r2SCAN predicts that orthorhombic CuScOS [Pmm2, no. 25] has a theoretical minimum direct band gap of 0.614 eV.

PBE gives orthorhombic Al$_8$NiTiPt$_2$Co$_4$ [Imm2, no. 44] (+3% biaxial strain in the (001) plane) an electronic density of states near the Fermi level (within about 0.4 eV) of 0.555 states/eV per atom, an E(ε) − E(0) of 16.37 meV per atom and an avg. in-plane stress (+ = tension) of 6.336 GPa.

PBE predicts that wurtzite GaN [P63mc] (at 7.5 GPa) has a lowest optical phonon frequency at Γ (imaginary shown as negative) of 135.3 cm^-1.

In experiments on unstrained Li2Te (Fm-3m), the volume is 22.93 Å³/atom (diffraction). rSCAN predicts that antifluorite Li$_2$Te (+1.5% uniaxial strain along [001]) has a cell volume per atom of 23.4 A^3/atom.